DFT results

body-centered cubic Ni / SevenNet-0 (machine-learned potential) / mean atomic volume 10.9 Å3/atom; vs experimental value: Ni (Fm-3m): volume = 10.94 Å³/atom (diffraction)
ordered Ga0.75Al0.25As (Cm) / DFT-PBEsol / mean atomic volume 22.7 Å3/atom
Li3SbNi2O6 (C2/c) / HSEsol / calculated E_gap 2.48 eV
Ge4SSeTe2 (Pm) / r2SCAN+rVV10 / mass density 5.466 g cm⁻³ / mean NN distance 2.600 Å / cell length a 5.937 Å / lattice parameter b 3.999 Å / length of lattice vector c 8.497 Å / β angle of the conventional unit cell 98.50 deg
KLaSn2O6 (P4/mmm), starting from the monoclinic Cm structure / DFT-PBE (remark: doubtful: it includes the strain energy of another functional's geometry) / heat of formation -2.08 eV/atom
ordered HgS0.5Se0.5 (P3m1), in the unit cell of Cd2SSe / PET-OMat-S (machine-learned potential) / frequency of the lowest Γ-point optical mode (negative values denote imaginary frequencies) 23.14 cm-1
KLaTi2O6 (P4/mmm), under biaxial strain of -1.2% in the (001) plane / DFT-PBEsol / cell length a 3.840 Å / length of lattice vector c 7.875 Å / mass density 5.288 g cm⁻³ / mean NN distance 2.083 Å / shortest K nearest-neighbour distance 2.715 Å / longest K–neighbour distance in the first coordination sphere 2.869 Å
ZrTi2TaSi8 (Pmm2) / WC / density of states within about 0.4 eV of the Fermi energy 0.369 states/eV per atom
ZrTa3Si2 (Pmc21) / PET-MAD-S 1.6 (machine-learned potential) / heat of formation -0.65 eV/atom
Zn3In2Si3N8 (Pm), -0.5% uniaxial strain along [100] / DFT (LDA) / calculated smallest valence-to-conduction band gap at the same k-point 0.784 eV
CoZrH3 (Cmcm), in the ferromagnetic phase / rev-vdW-DF2 / heat of formation -0.43 eV/atom
ordered CdS0.5Se0.5 (I212121), under biaxial strain of -1% in the (001) plane / PET-OMat-S (machine-learned potential) / mean atomic volume 27.8 Å3/atom
In2AlGaO6 (R3), +2.4% biaxial strain in the (0001) plane / PET-OMAD-S+D3(BJ) (machine-learned potential) / strain energy E_s 15.14 meV per atom / direction-averaged in-plane stress σ_ip (positive for tension) 9.201 GPa
SnC (R-3m) / DFT-PBE / mass density 6.358 g cm⁻³ / mean NN distance 1.890 Å / cell length a 3.578 Å / length of lattice vector c 18.48 Å / avg. NN distance at the Sn site (3 neighbors) 2.242 Å
GaAl2As3 (P3m1) / DFT-PBE (remark: doubtful) / ⟨ε_∞⟩ 11.21 / direction-averaged n(0) 3.348
Co2RuPtSi8 (Pmm2) / DFT-r2SCAN / mean atomic volume 13.9 Å3/atom
Y2HfGeO7 (Cm) / DFT-r2SCAN / m_e* 0.60 m₀
LaNi12C6 (R-3m) / DFT-PBE / net magnetization 0.00 μB/atom
PbSi5N8 (R-3m), under biaxial strain of +1.5% in the (0001) plane / DFT-PBE / mean atomic volume 9.9 Å3/atom
beta-Sn3N4 (P63/m) / DFT-PBEsol / aggregate shear-wave velocity V_S 2.306 km/s / Θ_D (elastic) 303.7 K
ordered Sn0.5Ge0.5 (P63/mmc), pressurized to 4 GPa / DFT-r2SCAN / density of states within about 0.2 eV of the Fermi energy 0.502 states/eV per atom / enthalpy relative to the I-4m2 phase 45.68 meV per atom
SnBi2Se4 (Cmme) / GFN1-xTB (tight binding) / bulk modulus B_0 80 GPa
ordered Cd0.375Hg0.625S (P3m1) / PET-MAD-S 1.6 (machine-learned potential) / frequency of the lowest Γ-point optical mode (negative values denote imaginary frequencies) 13.19 cm-1
WTi2SnS8 (C2/m), under uniaxial strain of +1% in the [001] direction / PET-MAD-S 1.6 (machine-learned potential) / mean atomic volume 20.8 Å3/atom
Ga6PN5 (P31m), under biaxial strain of +0.5% in the (0001) plane / GFN1-xTB (tight binding) / strain energy E_s 0.453 meV per atom / direction-averaged in-plane stress σ_ip (positive for tension) 0.979 GPa
CrCoSeTe (P3m1) / PW91 (remark: doubtful: it includes the strain energy of another functional's geometry) / heat of formation -0.11 eV/atom
InCuF2Cl2 (P4mm), on the lattice of LuCuF2Cl2 / DFT-PBE / density of states within about 0.2 eV of the Fermi energy 0.239 states/eV per atom
Mn2Ga2Ge (P-4c2) / DFT-PBE / highest spin moment of any atom 2.610 Bohr magnetons
Sb2Sr2CaCu2O8 (I4/mmm) / PBE+D3(BJ) / mass density 5.601 g cm⁻³ / mean NN distance 2.117 Å / cell length a 3.710 Å / length of lattice vector c 30.76 Å / d_avg (Sb site to first-shell neighbours) 1.933 Å
InN / optB88-vdW (remark: without LO-TO splitting) / ω_max(Γ) 543 cm-1; vs experimental value: InN (F-43m): highest zone-centre phonon = 457 cm⁻¹ (film, Raman scattering)
Ge2N2O (Cmc21), +1.6% (001) biaxial strain, out-of-plane dimension fixed / HSE06@PBE / calculated smallest valence-to-conduction band gap at the same k-point 4.123 eV
GeSi2N4 (Pm), under uniaxial strain of -1% in the [001] direction / DFT-PBE / longest Si–neighbour distance in the first coordination sphere 1.779 Å / average lateral strain 0.275 %